Computed values

According to PBE+D4, a sheet of GaS (space group P-6m2) (1 layer) has an electron affinity of 3.72 eV. According to DFT (PBE), MgZn3Sn2O8 (space group R-3m) has a G_VRH of 51.43 GPa, an E_VRH of 138.2 GPa, a mixing energy relative to Zn2SnO4 and Mg2SnO4 in the Fd-3m structure of -1.273 meV atom⁻¹, a ν (Hill average) of 0.343, a polycrystalline longitudinal elastic wave velocity vl of 6.079 km/s and a transverse acoustic velocity vT in polycrystalline form of 2.969 km/s. At the hybrid DFT (HSE06) level, Cd incorporated on the Zn sublattice (site 1 of 2) in 4H-zinc sulfide (1 out of 16) shows a theoretical widest DOS gap near the Fermi level EF of 3.162 eV and a theoretical HOMO-LUMO gap of 3.162 eV. In the lab, undoped ZnS (4H, P63mc) shows a band gap of 3.85 eV. According to DFT (r2SCAN), strontium hafnate (SrHfO3) (space group No. 62) has a lattice parameter a of 5.798 Å, a length of lattice vector b of 8.164 Å, a cell parameter along the c axis of 5.768 Å, a crystal density of 7.641 g cm⁻³, an average nearest-neighbor distance of 2.171 Å and a shortest interatomic distance d_min of 2.082 Å. Measurements on SrHfO3 (Pnma) find a = 5.765, b = 8.134, c = 5.752 Å (powder, neutron diffraction, on the paper's own axes) and a density of 7.6 g/cm³ (orthorhombic perovskite).